At the DFT-PBEsol level, Ru₂YB₂ (I4/mmm, No. 139) shows an atomic volume of 14.3 Å^3/atom.
According to HSE06+D3(BJ), Pt₂ZrSe₃Te₃ (P3m1, No. 156) has an atomic volume of 22.4 Å^3/atom.
According to MACE-MPA-0+D3(BJ) (machine-learned potential), SnPb5SiO8 (Imm2) has an atomic volume of 19.9 Å^3/atom.
At the PET-MAD-S 1.6 (machine-learned potential) level, HfTi₆SiC₄ (P6̄m2, No. 187) shows an atomic volume of 13.0 Å^3/atom.
At the optPBE-vdW level, CaAg2SiS3Se (P1) shows an atomic volume of 23.1 Å^3/atom.
At the PET-OMat-S (machine-learned potential) level, NiLa₂Ge₃ (Pmm2, No. 25) shows an atomic volume of 22.5 Å^3/atom.
According to r²SCAN+SOC, LiZrSe2 (P-3m1) (+1.5% uniaxial strain along [0001]) has an atomic volume of 20.4 Å^3/atom.
According to r²SCAN+SOC, MnP-type nickel germanide has an atomic volume of 13.3 Å^3/atom. As measured, NiGe (Pnma) has a volume of 13.40 Å³/atom (diffraction).
At the PET-OMat-S (machine-learned potential) level, Ba₃SSe₂ (Immm, No. 71) shows an atomic volume of 36.1 Å^3/atom.
According to DFT-HSE06, LuTaS4 (C2/c) (+0.5% uniaxial strain along [001]) has an atomic volume of 21.1 Å^3/atom.
According to DFT (LDA), marcasite FeS2 (Pnnm) has an atomic volume of 12.7 Å^3/atom. In the lab, FeS2 (Pnnm) shows a volume of 13.61 Å³/atom (diffraction).
At the DFT-r2SCAN level, WInO4 (Cmmm) (+3% biaxial strain in the (001) plane) shows an atomic volume of 12.4 Å^3/atom.
According to optB86b-vdW, LiAgB2Te4 (I-4) has an atomic volume of 23.7 Å^3/atom.
According to DFT-r2SCAN, Si₃C₂ (Cm, No. 8) (-1.6% equibiaxial strain in (001)) has an atomic volume of 11.7 Å^3/atom.
According to DFT (LDA), TlTeH (P1̄, No. 2) (+0.8% equibiaxial strain in (100)) has an atomic volume of 26.2 Å^3/atom.
At the rSCAN level, potassium trichloride (R3̄m, No. 166) shows an atomic volume of 38.3 Å^3/atom.